First-principles data

| Compound | Symmetry | Case | Functional | Remark | Atomic volume [A^3/atom] | experiment |
|---|---|---|---|---|---|---|
| calcium cobalt gold germanide CaCoAuGe2 | I-4m2, no. 119 | - | HSE06 | doubtful | 19.1 | - |
| YAgSi | P63/mmc | - | HSE06 | - | 20.7 | - |
| Pt3PdCoNiSi6 | Pm, no. 6 | - | GGA-PBEsol | - | 13.2 | - |
| HfMn2P2 | I4/mmm | - | PET-OMat-S (machine-learned potential) | - | 13.1 | - |
| SrNiPtGe | P2/c | 2 + 2 superlattice | GGA-PBEsol | - | 20.4 | - |
| barium ruthenium niobium oxide Ba2RuNbO6 | Fm-3m, no. 225 | - | r²SCAN | - | 13.3 | - |
| Pt4NiCu3 intermetallic | P4/mmm, no. 123 | - | LDA | - | 12.8 | - |
| CrB-type YSi | Cmcm | - | GGA-PBEsol | - | 21.0 | - |
| Fe4MnCoPt4Ni2 | P4mm, no. 99 | superlattice with 1/1 periodicity | MACE-MPA-0 (machine-learned potential) | - | 13.4 | - |
| ordered Nb2Co2In0.5Ga0.5 | P4/m, no. 83 | superlattice with 1/1 periodicity | r²SCAN | - | 14.7 | - |
| vanadium iridium nickel silicide VIrNiSi3 | R3m, no. 160 | - | r2SCAN+rVV10 | - | 14.2 | - |
| CaYS2 | P4/mmm | - | GGA-PBEsol | - | 21.0 | - |
| chromium boride CrB | Cmcm, no. 63 | - | GGA-PBEsol | - | 8.1 | volume 8.50 Å³/atom (diffraction) |
| Sr2Pt6BC | P4mm, no. 99 | superlattice with 1/1 periodicity | PET-OMAD-S (machine-learned potential) | - | 16.0 | - |
| MgHfZrIn intermetallic | Pmma, no. 51 | superlattice with 1/1 periodicity | HSE06 | - | 21.6 | - |
| ordered Os4Al0.5Ga0.5 | P4/n, no. 85 | superlattice with 2/2 periodicity | r²SCAN | - | 14.1 | - |
| ordered Ba0.5Ca0.5Ag2 | Pmmm, no. 47 | superlattice with 1/1 periodicity | SevenNet-0 (machine-learned potential) | - | 27.3 | - |
| MnCoPtGa intermetallic | F-43m, no. 216 | - | PET-OMat-S (machine-learned potential) | - | 13.5 | - |
| palladium platinum silicide PdPtSi | P63mc, no. 186 | - | PET-OMat-S (machine-learned potential) | - | 15.3 | - |
| chalcopyrite MgSnSb2 | - | - | SevenNet-0 (machine-learned potential) | - | 35.9 | - |
| Sc4RuCuAgGa | R3m, no. 160 | superlattice with 1/1 periodicity | r²SCAN | - | 18.0 | - |
| LaCoInGaBi | Pmmm | 1 + 1 superlattice | r²SCAN | - | 24.1 | - |
| ZrTiO4 | I-4m2 | 1 + 1 superlattice | SCAN+rVV10 | - | 12.8 | - |
| LaNiSiN | P4/nmm, no. 129 | - | r2SCAN+rVV10 | - | 15.1 | - |
| lead hafnium oxide PbHfO3 | Amm2, no. 38 | - | r²SCAN | - | 14.2 | PbHfO3 (Pbam): volume 13.97 Å³/atom (diffraction) |
| hafnium tantalum tungsten silicide Hf2TaWSi2 | Pmn21, no. 31 | superlattice with 2/2 periodicity | PET-OMat-S (machine-learned potential) | - | 17.2 | - |
| IrRh2Ga3 intermetallic | P4/mmm, no. 123 | - | r²SCAN | - | 13.6 | - |
| PtAuAl | Cmmm | 1 + 1 superlattice | r²SCAN | - | 15.6 | - |
| ordered Ta0.5Nb0.5Pd | Pccm, no. 49 | superlattice with 2/2 periodicity | PET-MAD-S 1.6 (machine-learned potential) | - | 16.5 | - |
| NbAl intermetallic | I41/amd, no. 141 | - | r²SCAN | - | 16.9 | - |
| VCrPt2 intermetallic | P4/mmm, no. 123 | superlattice with 3/3 periodicity | GGA-PBEsol | - | 13.5 | - |
| Rh3Ir | P63/mmc | - | MACE-MPA-0 (machine-learned potential) | - | 14.1 | - |